First-principles data

Q: What does DFT (r2SCAN) give for ZrSrBaS4 (P21/m)?
A: The effective mass of electrons is 0.70 mₑ.

Task: estimate the r²SCAN+rVV10 result for ordered GeSe0.25Te0.75 (Pm) (uniaxial ε_[100] = +1.6%, ε⊥ = 0).
Answer: average distance from each atom to its closest neighbor 2.739 Å, shortest Te–neighbor distance in the first coordination shell 2.795 Å and maximum distance from Te to its first-shell neighbors 3.300 Å

Task: estimate the HSEsol result for Sn4Ni3 (C2/m) (-3.6% uniaxial strain parallel to [100]).
Answer: calculated Eg 0.00 eV
Measurements on unstrained Sn4Ni3 (C2/m) find a band gap of 0 eV (metallic, no gap).

Q: What does HSE03 give for Cd2Zn2Y2Mg (P1) (remark: doubtful: it includes the strain energy of another functional's geometry)?
A: The total energy with respect to the C2/m-ordered phase is 9.497 meV/atom.

Task: estimate the DFT-PBEsol result for Co2Pd3Ni (C2/m).
Answer: density of states N(E) averaged over approximately EF ± 0.2 eV 1.128 states/eV per atom, spin polarization near the Fermi level -71.58 % and largest atomic spin magnetic moment 1.924 μB

Q: What does DFT (r2SCAN) give for RhCoAs2 (Pmn21)?
A: The density is 8.937 g/cm³, the average distance from each atom to its closest neighbor is 2.373 Å, the lattice constant a is 3.539 Å, the b is 5.488 Å, the lattice parameter c is 5.963 Å and the shortest distance between rhodium and a neighbouring atom is 2.357 Å.

Task: estimate the MACE-MPA-0 (machine-learned potential) result for FeRe7 (Fm-3m) (cell parameters taken from Mn7Fe).
Answer: Voigt–Reuss–Hill shear modulus 332.9 GPa, polycrystalline Young's modulus (Hill) 903.6 GPa, C11 1331 GPa, C12 914.6 GPa, C44 456.3 GPa and Voigt-Reuss-Hill Poisson ratio ν_VRH 0.357

Q: What does hybrid DFT (HSE06) give for Ba2ZnS3 (Pnma) (+1.6% biaxial strain in the (001) plane)?
A: The maximum distance from S to its first-shell neighbors is 2.476 Å and the perpendicular strain ε⊥ along the (001) normal is -1.171 %.

Task: estimate the rVV10 result for Bi4InSe7 (P-3m1) (-1% equibiaxial strain in (0001)).
Answer: V/N 29.2 A^3/atom

Task: estimate the MS2 result for CdScCsCl6 (P312) (remark: doubtful: it includes the strain energy of another functional's geometry).
Answer: ΔHf -1.94 eV per atom

Q: What does DFT-PBEsol give for Bi2SrO6 (P-31m) (+2% uniaxial strain parallel to [11-20])?
A: The V/N is 16.1 A^3/atom.
In experiments on unstrained Bi2SrO6 (P-31m), the volume is 15.77 Å³/atom (diffraction).

Q: What does hybrid DFT (HSE06) give for Pb2GeMgTe4 (Cmmm) (remark: doubtful: it includes the strain energy of another functional's geometry)?
A: The ΔHf is -0.40 eV per atom.

Q: What does DFT (r2SCAN) give for Pt5RhMg6 (Cmmm)?
A: The V/N is 15.2 A^3/atom.

Q: What does mBEEF give for TiZr2TaN2 (Amm2)?
A: The power reflection coefficient at 589 nm is 50.20 %, the refractive index n (λ = 589 nm) is 3.318, the optical extinction coefficient at a wavelength of 589 nm is 2.829, the refractive index n (λ = 193 nm) is 1.905 and the optical extinction coefficient at a wavelength of 193 nm is 2.115.

Q: What does hybrid DFT (HSE06) give for bismuth oxytelluride (I4/mmm)?
A: The ΔHf is -0.82 eV per atom.

Task: estimate the evGW0@r²SCAN result for Ga2Si2O7 (C2/m).
Answer: calculated Eg 6.77 eV

Q: What does DFT (r2SCAN) give for M-carbon (C) (C2/m)?
A: The density is 3.374 g/cm³, the average distance from each atom to its closest neighbor is 1.520 Å, the lattice constant a is 9.163 Å, the b is 2.516 Å, the lattice parameter c is 4.134 Å and the conventional unit-cell parameter β is 97.02 degrees.
Experiment gives C (hexagonal diamond, P63/mmc) a density of 3.51 g/cm³ (theoretical density).

Q: What does PBEsol+DMFT give for V2HfC2 (R-3m) (+3% uniaxial strain parallel to [11-20])?
A: The calculated Eg is 0.00 eV.

Task: estimate the DFT-PBEsol result for Cu4NiMn5 (P3m1) (remark: not the ground state).
Answer: ΔHf 0.14 eV per atom

Q: What does MS2 give for cubic potassium hexachlororhenate (remark: not the ground state)?
A: The net spin moment is 0.33 μB per atom.

Task: estimate the DFT (r2SCAN) result for Y2NBi (P4/nmm) (+4.5% shear strain between [100] and [001]).
Answer: average distance from each atom to its closest neighbor 2.491 Å, shortest N–neighbor distance in the first coordination shell 2.209 Å and maximum distance from N to its first-shell neighbors 2.410 Å

Task: estimate the hybrid DFT (HSE06) result for Cu3CoMg4 (P4/mmm).
Answer: V/N 15.9 A^3/atom

Q: What does EV93 give for Mg4Cd2S3Se3 (P3m1)?
A: The orientationally averaged electronic relative permittivity εr,∞ is 4.508, the polarization-averaged long-wavelength refractive index is 2.123 and the extraordinary minus ordinary refractive index is -0.020.

Task: estimate the HISS result for xenon (Im-3m).
Answer: strong optical absorption onset E_onset at 10 μm⁻¹ 8.451 eV, power reflection coefficient at 589 nm 4.046 %, refractive index n (λ = 589 nm) 1.504, optical extinction coefficient at a wavelength of 589 nm 0.000, refractive index n (λ = 193 nm) 1.670 and optical extinction coefficient at a wavelength of 193 nm 0.000
In experiments on Xe (solid, Fm-3m), the refractive index is 1.443 (at 546.1 nm, solid at the triple point).